Computed values

GGA-PBEsol gives the (100) surface plane of Fe₃Al₂B₂ [#65] (thickness t = 5.8 Å) a surface formation energy of 3.06 J/m2.

TASK gives the (11-20) surface of LaTiNi2Ge2 [P-3m1] (4.1 Å film) a density of states N(E) averaged over approximately E_F ± 0.2 eV of 0.723 states/eV per atom.

HSE predicts that WC-type VN [#187] has a volume per atom of 8.3 Å^3/atom. In experiments on VN (Fm-3m), the volume is 8.82 Å³/atom (293 K, diffraction).

GGA-PBEsol predicts that the (100) surface of Au5Cu4Ga2 [C2/m] (8.6 Å film) has a theoretical VBM–CBM gap of 0.00 eV.

vdW-DF-cx gives the (112̄0) surface plane of SrZnO₂ [#166] (thickness t = 7.6 Å) an electron affinity of 2.00 eV.

MS-PBEl predicts that BaAgZn₂ [#166] (remark: doubtful: it includes the strain energy of another functional's geometry) has a ΔH_f of -0.21 eV per atom.

rVV10 predicts that a neutral Br vacancy (2-fold site) in RbTaSBr4 [C2] (28-atom cell) (remark: doubtful: the moment doesn't fit the electron count, so bands are partly filled on this k-mesh) has a theoretical width of the largest electronic gap close to E_F of 1.841 eV and a theoretical HOMO-LUMO energy gap ΔE_HL of 0.000 eV.

r²SCAN gives the (112̄0) surface plane of La₂GaTe [#166] (thickness t = 4.3 Å) an average nearest-neighbour interatomic distance of 2.966 Å, a z_max − z_min of the slab's atomic positions of 2.592 Å and a minimum interatomic distance of 2.896 Å.

r²SCAN+D3(BJ)-ATM gives Ag₂SnSe₃ [#36] (remark: doubtful: the gap is so narrow that the bands may be inverted) a hole effective mass m_h* harmonically averaged over directions of 0.218 m0.

PBEsol+D3 gives the (112̄0) surface plane of In₃Al₂PSb₄ [#160] (thickness t = 8.8 Å) an electron affinity of 3.81 eV.

r²SCAN gives the (112̄0) surface plane of In₂Al₂AsSb₃ [#156] (thickness t = 6.6 Å) an ionization potential of 5.24 eV.

LDA predicts that a neutral v_V center (site 1 of 3) in MoV₃Se₈ [#6] (24 atoms per supercell) has a density of states N(E) averaged over approximately E_F ± 0.4 eV of 0.583 states/eV per atom, a net spin magnetisation per cell of 0.004 μ_B and a maximum spin magnetic moment on a single atom of 0.001 μ_B.

r²SCAN gives a neutral Cu vacancy in a sheet of CuAlTe2 (36-atom cell, from the pure elements) a defect formation energy of 0.22 eV.

GGA-PBEsol gives the (100) surface plane of CaPdGa₂Ge [#107] (thickness t = 4.1 Å) (remark: doubtful) a density of states N(E) averaged over approximately E_F ± 0.2 eV of 0.610 states/eV per atom.

PBEsol0 predicts that a Ca_Cu center (site 1 of 2) in Cu₃Nb₂O₈ [#2] (1/6 substitution) (remark: not the ground state; doubtful) has a theoretical width of the largest electronic gap close to E_F of 3.612 eV. In experiments on Cu3Nb2O8 (P-1), the band gap is 2.5 eV (film, 145 nm, 295 K, UV-vis absorption edge).

GGA-PBEsol gives a (110)-oriented film of Sc₂PdCu₂ (approximately 12 Å thick, indexed in the unit cell of the ordered structure) a density of states N(E) averaged over approximately E_F ± 0.2 eV of 0.599 states/eV per atom.

TASK predicts that Ba substituting for Cs in Cs2Sb2Al2O7 [P-3m1] (1 in 6) has a maximum spin magnetic moment on a single atom of 0.049 μ_B.

HISS gives a Pd_Mo center in rhombohedral MoB₂ (dopant: Pd, 25%) a density of states N(E) averaged over approximately E_F ± 0.4 eV of 0.145 states/eV per atom.

r²SCAN gives Nb₂Te [#12] a density of states N(E) averaged over approximately E_F ± 0.4 eV of 0.581 states/eV per atom.

r²SCAN gives a neutral V_N center in MnWN₂ [#194] (32 atoms per supercell) a density of states N(E) averaged over approximately E_F ± 0.4 eV of 0.289 states/eV per atom, a spin polarization around the Fermi energy of 2.52 % and a maximum spin magnetic moment on a single atom of 4.216 μ_B.

r²SCAN predicts that LaHg2 [P6/mmm] has a volume per atom of 26.7 Å^3/atom. When it is measured, the volume is 25.83 Å³/atom (diffraction).

GGA-PBEsol gives a neutral V_Y center (next to 3 S and 3 Se) in Y₈PtSe₃S₄ [#166] (64-atom host supercell, chemical potentials taken from the elemental phases) (remark: doubtful) a defect formation energy of 1.60 eV.

LDA predicts that the (101̄1) surface plane of SrMg₂As₂ [#164] (thickness t = 13.5 Å) has an ionization potential of 3.81 eV.

GGA-PBEsol predicts that a S_Br center (next to 1 Mn) in Rb₂MnBr₄ [#139] (1/16 substitution) has a net spin magnetisation per cell of 1 μ_B and a maximum spin magnetic moment on a single atom of 4.340 μ_B.

HSE gives a neutral V_In center in BaIn₂Sb [#99] (32-atom host supercell, chemical potentials taken from the elemental phases) (remark: doubtful: it includes the strain energy of another functional's geometry) a defect formation energy of 0.42 eV.

GGA-PBEsol gives Pt substituting for Co (site 1 of 8) in Rh5Co8Ni3 [P3m1] (4.17% Pt) a density of states N(E) averaged over approximately E_F ± 0.4 eV of 1.187 states/eV per atom, a spin polarization around the Fermi energy of -27.60 %, a net spin magnetisation per cell of 49.84 μ_B and a maximum spin magnetic moment on a single atom of 1.849 μ_B.

HSEsol predicts that a (010)-oriented film of Ga₃Al₂NP₄ (slab thickness of about 8 Å, indexed in the ordered cell, P atoms nearest the surface replaced with As) has an ionization potential of 5.92 eV.

WC gives chernovite-(Y) (YAsO₄) a ΔH_f of -2.38 eV per atom.

r²SCAN+rVV10 predicts that a Cr_Ag center in chalcopyrite AgAlTe₂ (1/8 substitution) has a net spin magnetisation per cell of 5 μ_B and a maximum spin magnetic moment on a single atom of 4.209 μ_B.

LDA predicts that the (100) surface of CaCo2P2 [P4/nmm] (7.7 Å film) has a density of states N(E) averaged over approximately E_F ± 0.2 eV of 0.805 states/eV per atom.

r²SCAN predicts that a neutral Co_In center (7-fold site) in Co₃In₇ [#229] (40 atoms per supercell) has a density of states N(E) averaged over approximately E_F ± 0.4 eV of 0.492 states/eV per atom, a spin polarization around the Fermi energy of -52.15 %, a net spin magnetisation per cell of 16.66 μ_B and a maximum spin magnetic moment on a single atom of 2.114 μ_B.

r²SCAN-L predicts that a neutral V_Ti center (8-fold site) in Ti₅In₃ [#193] (32 atoms per supercell) has a density of states N(E) averaged over approximately E_F ± 0.4 eV of 1.267 states/eV per atom.